Computed values

At the DFT (PBE) level, WNbS4 in P-6m2 shows an average DOS within approximately ±0.2 eV of the Fermi level of 0.421 states/eV per atom. According to GFN1-xTB (tight binding), Sn2Ge3 in R-3m (+0.8% biaxial strain in the (0001) plane) has a volume of 27.8 Å³ per atom. At the SCAN level, cubic iron palladium (FePd) in No. 221 (remark: not the ground state) shows a net spin moment of 1.75 μB/atom. In the lab, FePd (alloy, Fm-3m) shows a saturation moment per atom of 1.685 μB (magnetic induction). At the DFT (PBEsol) level, L11 CuPt shows a volume of 13.5 Å³ per atom. At the DFT (PBEsol) level, rhombohedral Li3Ca3CdPb in No. 166 shows a volume of 26.9 Å³ per atom. At the DFT (PBE) level, Au in Fm-3m shows a C44 of 26.20 GPa, a Poisson's ratio (Hill) of 0.437, a longitudinal sound speed in the polycrystalline material of 3.005 km s⁻¹, a polycrystalline transverse sound velocity of 1.003 km s⁻¹ and an elastic Debye temperature θ_D of 129.7 K. Experiment gives it a C44 of 42 GPa (fcc), a Poisson's ratio of 0.42 (hard drawn), a longitudinal speed of sound of 3.24 km/s (polycrystal, 295 K), a transverse speed of sound of 1.2 km/s (approximate) and a Debye temperature of 165 K (fcc, 0 K, calorimetric). According to hybrid DFT (HSE06), La2NiSnO6 in Fm-3m (at 10 GPa) has a calculated bandgap energy of 2.61 eV. At the EAM (force field) level, hexagonal CoAg2Cu in No. 187 shows a volume of 14.6 Å³ per atom. According to mBJ, rhombohedral scandium orthoaluminate (ScAlO3) in No. 161 has a directionally averaged hole effective mass (harmonic mean) of 1.367 m_0. At the DFT (r2SCAN) level, orthorhombic ordered Sn2.25Ge0.75O4 in No. 21 shows a directionally averaged hole effective mass (harmonic mean) of 1.295 m_0. According to DFT (PBEsol), rutile WO2 in P42/mnm (remark: without LO-TO splitting) has a maximum zone-center phonon frequency (no LO-TO splitting) of 735 cm^-1. According to DFT-LDA, 21R-carborundum has a volume of 10.1 Å³ per atom. Experimentally, SiC (P3m1) has a volume of 10.33 Å³/atom (diffraction). According to PBEsol+U, BiFe2AlO6 in R3 (+3.6% shear strain between [1-100] and [0001]) has a net spin moment of 0.00 μB/atom. At the DFT (PBEsol) level, hexagonal HfZrWC in No. 187 shows a volume of 16.0 Å³ per atom. According to vdW-DF-cx, tetragonal KBiO2 in No. 99 (on the lattice of AgBiO2) has a calculated bandgap energy of 1.01 eV. According to DFT (PBE), monoclinic ordered In0.5Ga1.5O3 in No. 8 (+1.5% uniaxial strain along [010]) has a cell parameter a of 12.70 angstrom, a b of 3.225 angstrom, a c of 6.007 angstrom, a ρ of 5.817 g/cm^3, an avg. NN distance r_NN of 1.913 angstrom and a minimum first-shell coordination distance d_min of O of 1.844 angstrom.